Ge4SSe2Te in P4mm
functional: PET-MAD-S 1.6 (machine-learned potential)
remark: without LO-TO splitting
highest zone-center phonon: 260 cm⁻¹

ordered Ge0.5Si0.5C in R3m, at 10 GPa
functional: r²SCAN+D3(BJ)
volume: 11.0 Å³ per atom

Ti2Au2In3Ga in Fmmm
functional: r2SCAN
volume: 18.4 Å³ per atom

AlZn2CaSi in Imm2
functional: HSEsol
theoretical band gap: 0.00 eV

Au5Pt in Cmmm, (100) plane strained biaxially by -3.6%
functional: SevenNet-l3i5 (machine-learned potential)
volume: 17.4 Å³ per atom

SnNiCu in P4/nmm
functional: PBEsol
elastic constant C33: 232.0 GPa
elastic constant C44: 32.30 GPa
Drude plasma energy (mean over directions): 6.406 eV
Drude plasma energy (in the basal plane): 6.098 eV
Drude plasma energy (along c): 6.983 eV
resistivity times mean free path, ρλ (mean over directions): 8.396 10⁻¹⁶ Ω m²

BiTiTe2 in P-6m2
functional: PBEsol
magnetic moment: 0.04 μB per atom

ZnSnO3 in Amm2
functional: DD-r²SCANH
theoretical smallest direct gap: 3.531 eV
lab value: ZnSnO3 (R-3): optical gap 3.7 eV (at an unstated temperature, by optical absorption)